Simulation summary

compound  space group  case  method  result  lab value
InGa5P6  P1  -  r²SCAN  cell parameter a 3.906 Å; unit cell dimension b 6.780 Å; lattice constant c 10.34 Å  -
wurtzite BeTe  -  bismuth incorporated on the tellurium sublattice, 25% Bi-doped  PBEsol  cell parameter a 3.916 Å; lattice constant c 6.740 Å; average of the 4 shortest interatomic distances from the doping site 2.547 Å; ΔV_atom/V_atom 1.405 %  -
Al5GaN6  P3m1  -  PBEsol  cell parameter a 3.125 Å; lattice constant c 15.07 Å  -
In2GaAs3  Cm  -  r²SCAN  cell parameter a 7.309 Å; unit cell dimension b 12.64 Å; lattice constant c 4.206 Å; density ρ 5.480 g/cc; nearest-neighbor distance averaged over all atoms 2.520 Å; As–neighbour distance averaged over the 4 closest atoms 2.583 Å  -
TiMoSi4  P2/c  -  r²SCAN  cell parameter a 5.923 Å; unit cell dimension b 4.662 Å; lattice constant c 5.938 Å  -
SnGe7Si4  P3m1  boron incorporated on the silicon sublattice (next to 1 Si and 3 Sn), 1-in-12 replacement  r²SCAN  cell parameter a 3.952 Å; lattice constant c 19.69 Å; average of the 4 shortest interatomic distances from the doping site 2.205 Å; ΔV_atom/V_atom -2.400 %  -
TaPbSe2  P-6m2  -  LDA  cell parameter a 3.396 Å; lattice constant c 9.283 Å; density ρ 9.783 g/cc; nearest-neighbor distance averaged over all atoms 2.671 Å; Se–neighbour distance averaged over the 3 closest atoms 2.565 Å  a = 3.45, c = 9.35 Å (alpha phase, hexagonal, X-ray diffraction)
ordered Sn0.25Ge0.25Si0.5O2  Cmm2  hydrogen incorporated on the oxygen sublattice (next to 1 Ge, 1 Si and 1 Sn), 6.25% H-doped  r²SCAN  cell parameter a 6.176 Å; unit cell dimension b 6.241 Å; lattice constant c 5.826 Å; average of the 3 shortest interatomic distances from the doping site 1.988 Å; ΔV_atom/V_atom 1.671 %  -
ordered Hf0.5Zr0.5S2  P-3m1  phosphorus incorporated on the sulfur sublattice (next to 3 Hf), +1.5% biaxial strain in the (0001) plane, 1/16 doping  PBE+D3(BJ)  cell parameter a 3.670 Å; lattice constant c 11.24 Å; average of the 3 shortest interatomic distances from the doping site 2.575 Å; ΔV_atom/V_atom -1.354 %  -
Zr2SiGeO8  C2  -  r²SCAN  cell parameter a 6.805 Å; unit cell dimension b 10.56 Å; lattice constant c 4.812 Å  -
MoP  -  (11-20) film, film thickness ~10 Å  PBE  cell parameter a 3.194 Å; unit cell dimension b 5.619 Å; nearest-neighbor distance averaged over all atoms 2.427 Å; z_max − z_min of the atomic positions 8.392 Å  -
NaNbO3  R3c  cadmium incorporated on the sodium sublattice, 1-in-8 replacement  LDA  cell parameter a 5.432 Å; lattice constant c 13.51 Å; average of the 6 shortest interatomic distances from the doping site 2.413 Å; ΔV_atom/V_atom -0.256 %  -